DFT results

* tetragonal Ca5P2Sb in I4/mcm, no. 140: r²SCAN a 7.926 Å, unit cell dimension c 13.77 Å
* wurtzite gallium monoarsenide: r²SCAN a 3.992 Å, unit cell dimension c 6.586 Å [experiment: a = 3.989, c = 6.564 Å (powder)]
* orthorhombic ditantalum pentoxide in Pbam, no. 55, W substitutional on Ta, with 25% tungsten: r²SCAN a 5.638 Å, b-axis lattice constant 11.98 Å, unit cell dimension c 3.567 Å, average bond length at the dopant site (5 nearest neighbors) 1.897 Å, ΔV_atom/V_atom -0.437 %
* rhombohedral Ag2Al3 in R-3m, no. 166: r²SCAN a 2.944 Å, unit cell dimension c 32.70 Å, mass density 6.021 g/cm³, mean distance to the closest neighbouring atom 2.762 Å, shortest interatomic distance 2.758 Å
* tetragonal Al6CuNi3Ru2 in P4mm, no. 99: r²SCAN a 2.951 Å, unit cell dimension c 17.19 Å
* monoclinic As2Be in C2/c, no. 15, Li substitutional on Be (site 1 of 2), with 12.5% lithium: r²SCAN a 10.68 Å, b-axis lattice constant 10.69 Å, unit cell dimension c 8.549 Å, average bond length at the dopant site (4 nearest neighbors) 2.383 Å, ΔV_atom/V_atom 2.114 %
* monoclinic TaW2 in C2/m, no. 12: r²SCAN a 10.18 Å, b-axis lattice constant 3.201 Å, unit cell dimension c 6.438 Å, mass density 18.36 g/cm³, mean distance to the closest neighbouring atom 2.752 Å, lattice angle β of the conventional cell 108.8 deg
* NiPd2, (001)-cut slab, thickness ≈ 12 Å, indexed as {110} in the underlying cubic cell: PBEsol a 2.692 Å, b-axis lattice constant 3.667 Å, mean distance to the closest neighbouring atom 2.605 Å, thickness excluding van der Waals radii 10.67 Å
* monoclinic Co4MnPd in P2/m, no. 10, Au substitutional on Pd, 1 in every 6 substituted: r²SCAN a 4.396 Å, b-axis lattice constant 2.642 Å, unit cell dimension c 6.314 Å, average bond length at the dopant site (12 nearest neighbors) 2.642 Å, ΔV_atom/V_atom 0.537 %
* Y5Ge3 in P63/mcm: r²SCAN a 8.496 Å, unit cell dimension c 6.442 Å [experiment: a = 8.47, c = 6.35 Å (hexagonal)]
* Hg7STe6 in I-4m2: r²SCAN a 4.600 Å, unit cell dimension c 45.04 Å
* C54 Al2Ru, Hf substitutional on Al, 1 in every 16 substituted: r²SCAN a 4.752 Å, b-axis lattice constant 8.026 Å, unit cell dimension c 8.908 Å, average bond length at the dopant site (10 nearest neighbors) 2.739 Å, ΔV_atom/V_atom 3.003 %
* rhombohedral Cd2InO6Sb in R3, no. 146, Li substitutional on Cd (3-fold site), 1 in every 6 substituted: r²SCAN a 5.521 Å, unit cell dimension c 14.12 Å, average bond length at the dopant site (3 nearest neighbors) 2.098 Å, ΔV_atom/V_atom -1.287 %
* spinel dimagnesium silicate, Cu substitutional on Si, 1 in every 8 substituted: r²SCAN a 8.096 Å, average bond length at the dopant site (4 nearest neighbors) 1.832 Å, ΔV_atom/V_atom 1.298 %
* orthorhombic GaIn2N5Sc2 in Immm, no. 71: r²SCAN a 3.176 Å, b-axis lattice constant 4.566 Å, unit cell dimension c 15.91 Å
* monoclinic Rb2SnTe5 in Cm, no. 8: r²SCAN a 15.73 Å, b-axis lattice constant 12.63 Å, unit cell dimension c 12.40 Å